A two-dimensional structure of GeBiSbTe4 was studied in HSE06@PBE, where its theoretical Eg (direct) equals 1.314 eV.

Ba4Zn2PNAs2 (Pm) (-1% biaxial strain in the (001) plane) was studied in GW (G₀W₀@HSE06), where its theoretical Eg (direct) equals 1.293 eV.

Within N12-SX, VSnIrS6 (Cm) is found to have a theoretical Eg (direct) of 1.027 eV.

orthorhombic lead(II) carbonate (PbCO3) (Pmmn, #59) was studied in LAK, where its theoretical Eg (direct) equals 3.980 eV. When PbCO3 (Pnma) is measured, the band gap is 4.4 eV.

Au2HgSiS2Se2 (Fmm2) was studied in DFT-HSE06, where its theoretical Eg (direct) equals 0.450 eV and its directionally averaged hole effective mass (harmonic mean) equals 0.172 m₀.

Y3LuSc2O9 (P3m1) was studied in DD-PBE0, where its theoretical Eg (direct) equals 5.952 eV.

trigonal La2SnBr2 (P-3m1, #164) was studied in r2SCAN+D3(BJ), where its theoretical Eg (direct) equals 0.623 eV.

Within HSE06+D3, monoclinic Bi2Sb4SeTe8 (Cm, #8) ((001) plane strained biaxially by +1.2%) is found to have a theoretical Eg (direct) of 0.552 eV, a strain energy Es of 2.217 meV atom⁻¹ and an average in-plane normal stress (+ tensile, − compressive) of 0.881 GPa.

Within GLLB-SC, tetragonal Ta4Ir5P5 (I-4, #82) (at 2 GPa) is found to have a theoretical Eg (direct) of 1.631 eV.

Within HSEsol+SOC, monoclinic dibarium trisilicate (Ba2Si3O8) (P21, #4) (+1.5% biaxial strain in (001), no Poisson relaxation) is found to have a theoretical Eg (direct) of 6.070 eV.

Within HSE06+D3(BJ), triclinic C7H10N2O2 (P-1, #2) is found to have a theoretical Eg (direct) of 5.938 eV.

RbSc2TlSe4 (P-6m2) was studied in DFT-r2SCAN, where its theoretical Eg (direct) equals 2.044 eV.

orthorhombic SrCo2Ga2 (Fddd, #70) was studied in DFT-HSE06, where its theoretical Eg (direct) equals 0.303 eV.

Within DSH, coesite (silicon dioxide) (C2/c, #15) ((010) plane strained biaxially by -0.8%) is found to have a theoretical Eg (direct) of 10.38 eV. Measurements on unstrained SiO2 (P42/mnm) find an optical gap of 8.75 eV (single crystal, 290 K, optical absorption threshold).

Within MN15-L, trigonal HfPt2S6 (P-31m, #162) is found to have a theoretical Eg (direct) of 1.651 eV.

Within DFT (LDA), trigonal Sn2TeSe6 (P-31m, #162) is found to have a theoretical Eg (direct) of 1.078 eV.

IrN2 (P21/c) was studied in DFT-HSE06, where its theoretical Eg (direct) equals 1.772 eV and its directionally averaged hole effective mass (harmonic mean) equals 0.382 m₀.

cubic Hf4IrRh3As4 (P-43m, #215) was studied in DFT-PBEsol, where its theoretical Eg (direct) equals 0.262 eV.

Within HSE12, brannerite-type zinc metavanadate (+2% uniaxial deformation along [001], cell otherwise fixed) is found to have a theoretical Eg (direct) of 4.179 eV. As measured, unstrained ZnV2O6 (C2/m) has a smallest direct gap of 2.6 eV (powder, diffuse reflectance).

magnesium aluminum oxide spinel ((110) plane strained biaxially by -1%) was studied in r2SCANh, where its theoretical Eg (direct) equals 7.176 eV.

Within optB88-vdW, Mg2Cd6S5Se3 (P3m1) is found to have a theoretical Eg (direct) of 1.000 eV.

tetragonal ordered Mg0.25Cd0.75Te (P-4m2, #115) was studied in DFT-HSE06, where its theoretical Eg (direct) equals 1.864 eV.

KGaSiS4 (I-4) was studied in DFT-HSE06, where its theoretical Eg (direct) equals 4.486 eV and its directionally averaged hole effective mass (harmonic mean) equals 1.780 m₀.

orthorhombic BiMoN3 (Ama2, #40) (under uniaxial strain of -1% in the [100] direction) was studied in DFT-HSE06, where its theoretical Eg (direct) equals 2.047 eV, its strain energy Es equals 1.190 meV atom⁻¹ and its tension-positive uniaxial stress equals -2.111 GPa.

CO2 (C2221) was studied in DFT-HSE06, where its theoretical Eg (direct) equals 9.268 eV.

orthorhombic aluminium tetraoxycarbide (Al4CO4) (Cmc21, #36) (+2.25% shear deformation between [010] and [100]) was studied in DFT (LDA), where its theoretical Eg (direct) equals 3.875 eV.

orthorhombic strontium trisulfide (SrS3) (Aea2, #41) ((001) plane strained biaxially by +1.2%) was studied in B3LYP, where its theoretical Eg (direct) equals 2.599 eV.

GeSi5 (Fmm2) (on the lattice of SnSi5) was studied in GW (G₀W₀@r2SCAN), where its theoretical Eg (direct) equals 0.751 eV.

Within PBE0@PBE, orthorhombic HfSn3O8 (Cmmm, #65) ((100) plane strained biaxially by -2.25%) is found to have a theoretical Eg (direct) of 4.774 eV.

orthorhombic AlGa2N3 (Cmc21, #36) (-4.5% uniaxial deformation along [001], cell otherwise fixed) was studied in DFT (LDA), where its theoretical Eg (direct) equals 2.982 eV. When AlGa2N3 (alloy, P63mc) is measured, the band gap is 4.09 eV (film, photoluminescence peak).

Ca2ZrO4 (I4/mmm) was studied in evGW0@r2SCAN, where its theoretical Eg (direct) equals 5.643 eV.

Within HSEsol, rhombohedral Ti3S2SeTe3 (R3, #146) (at the lattice parameters of Hf3S2SeTe3) is found to have a theoretical Eg (direct) of 0.467 eV.